Simulation summary

InB3P4 (space group P-4m2, #115) by PET-OMat-S (machine-learned potential) (remark: without LO-TO splitting) => maximum zone-center phonon frequency (no LO-TO splitting) 736 cm-1
AlInO3 (space group R3m, #160), (0001) plane strained biaxially by -1% by DFT (PBEsol) (remark: without LO-TO splitting) => maximum zone-center phonon frequency (no LO-TO splitting) 648 cm-1
sodium acid fluoride (NaHF2) (space group R-3m, #166) by DFT (PBEsol) (remark: without LO-TO splitting) => maximum zone-center phonon frequency (no LO-TO splitting) 1710 cm-1; vs observed: highest zone-centre phonon 1500 cm⁻¹ (A2u, HF2 asymmetric stretch, broad band, vibrational and neutron spectroscopy)
digold sulfide (Au2S) (space group Pn-3m, #224), (001) plane strained biaxially by +1% by DFT (PBEsol) (remark: without LO-TO splitting) => maximum zone-center phonon frequency (no LO-TO splitting) 410 cm-1
rocksalt strontium monosulfide (space group Fm-3m, #225) by DFT (PBEsol) (remark: without LO-TO splitting) => maximum zone-center phonon frequency (no LO-TO splitting) 185 cm-1; vs observed: zone-centre TO phonon 185 cm⁻¹
AlB2-type YB2 (space group P6/mmm) by MACE-MPA-0 (machine-learned potential) (remark: without LO-TO splitting) => maximum zone-center phonon frequency (no LO-TO splitting) 597 cm-1
RhNaO2 (space group R-3m, #166), at the lattice parameters of CuRhO2 by DFT (PBEsol) (remark: without LO-TO splitting) => maximum zone-center phonon frequency (no LO-TO splitting) 770 cm-1
NbTiCN (space group I4_1md, #109) by PET-OMat-S (machine-learned potential) (remark: without LO-TO splitting) => maximum zone-center phonon frequency (no LO-TO splitting) 637 cm-1
Ruddlesden-Popper Ba2ZrO4 (space group I4/mmm) by DFT (PBEsol) (remark: without LO-TO splitting) => maximum zone-center phonon frequency (no LO-TO splitting) 532 cm-1
disodium telluride (Na2Te) (space group Fm-3m, #225) by DFT (PBEsol) (remark: without LO-TO splitting) => maximum zone-center phonon frequency (no LO-TO splitting) 156 cm-1
Sn3CuAg (space group P3m1, #156) by SevenNet-l3i5 (machine-learned potential) (remark: without LO-TO splitting) => maximum zone-center phonon frequency (no LO-TO splitting) 128 cm-1
AlScN2 (space group R-3m, #166), (0001) plane strained biaxially by +1.6% by DFT (PBEsol) (remark: without LO-TO splitting) => maximum zone-center phonon frequency (no LO-TO splitting) 660 cm-1
rocksalt lanthanum monotelluride, (111) plane strained biaxially by -1.5% by DFT (PBEsol) (remark: without LO-TO splitting) => maximum zone-center phonon frequency (no LO-TO splitting) 160 cm-1
Hf3VN4 (space group Pm-3m) by DFT (PBEsol) (remark: not the ground state; without LO-TO splitting) => maximum zone-center phonon frequency (no LO-TO splitting) 554 cm-1
rock-salt NbC (space group Fm-3m) by DFT (PBEsol) (remark: without LO-TO splitting) => maximum zone-center phonon frequency (no LO-TO splitting) 540 cm-1; vs observed: zone-centre TO phonon 17 THz, or 567 cm⁻¹ (zone-centre optical mode, TO and LO not distinguished)
Pd2BaP2 (space group I4/mmm, #139) by DFT-LDA (remark: without LO-TO splitting) => maximum zone-center phonon frequency (no LO-TO splitting) 276 cm-1
SnGeSe4 (space group I-4, #82) by PET-OMAD-S (machine-learned potential) (remark: without LO-TO splitting) => maximum zone-center phonon frequency (no LO-TO splitting) 274 cm-1
D022 titanium trialuminide, P = 3 GPa by PET-OMAD-S (machine-learned potential) (remark: without LO-TO splitting) => maximum zone-center phonon frequency (no LO-TO splitting) 351 cm-1
rock-salt LiBr (space group Fm-3m) by DFT (PBEsol) (remark: without LO-TO splitting) => maximum zone-center phonon frequency (no LO-TO splitting) 181 cm-1; vs observed: LiBr (Fm-3m): highest zone-centre phonon 170 cm⁻¹ (film, far-infrared transmission)
cadmium carbodiimide (CdCN2) (space group R-3m, #166) by DFT (PBEsol) (remark: without LO-TO splitting) => maximum zone-center phonon frequency (no LO-TO splitting) 2042 cm-1
AlAgTi2 (space group I4/mmm, #139) by PET-OMat-S (machine-learned potential) (remark: without LO-TO splitting) => maximum zone-center phonon frequency (no LO-TO splitting) 302 cm-1
rocksalt calcium monoselenide (space group Fm-3m, #225), P = 6 GPa by DFT (PBE) (remark: without LO-TO splitting) => maximum zone-center phonon frequency (no LO-TO splitting) 212 cm-1; vs observed: CaSe (Fm-3m) at ambient pressure: highest zone-centre phonon 168 cm⁻¹ (single crystal, infrared reflection)
B1 cadmium monosulfide by DFT (PBEsol) (remark: without LO-TO splitting) => maximum zone-center phonon frequency (no LO-TO splitting) 143 cm-1; vs observed: CdS (F-43m): highest zone-centre phonon 246 cm⁻¹ (film, 4.1 nm, 100 K, in situ resonant Raman)
Nb3W (space group P4/mmm, #123) by MACE-MPA-0 (machine-learned potential) (remark: without LO-TO splitting) => maximum zone-center phonon frequency (no LO-TO splitting) 226 cm-1
Al2Ru3Nb (space group P-3m1, #164) by PET-OMAD-S (machine-learned potential) (remark: without LO-TO splitting) => maximum zone-center phonon frequency (no LO-TO splitting) 320 cm-1
CuAgRuTi (space group I-4m2, #119) by DFT (PBEsol) (remark: without LO-TO splitting) => maximum zone-center phonon frequency (no LO-TO splitting) 244 cm-1
Ag2Mo (space group Immm, #71) by EAM (force field) (remark: without LO-TO splitting) => maximum zone-center phonon frequency (no LO-TO splitting) 170 cm-1
Ag2AuSb (space group P-3m1, #164) by r2SCAN meta-GGA (remark: without LO-TO splitting) => maximum zone-center phonon frequency (no LO-TO splitting) 152 cm-1
chalcopyrite zinc tin diarsenide by PET-OMAD-S (machine-learned potential) (remark: without LO-TO splitting) => maximum zone-center phonon frequency (no LO-TO splitting) 240 cm-1
GaBPSb (space group P3m1, #156) by DFT (PBEsol) (remark: without LO-TO splitting) => maximum zone-center phonon frequency (no LO-TO splitting) 669 cm-1
MoSiC2 (space group P-4m2, #115) by DFT (PBEsol) (remark: without LO-TO splitting) => maximum zone-center phonon frequency (no LO-TO splitting) 702 cm-1
Al2Hf (space group P6/mmm, #191) by DFT (PBEsol) (remark: without LO-TO splitting) => maximum zone-center phonon frequency (no LO-TO splitting) 403 cm-1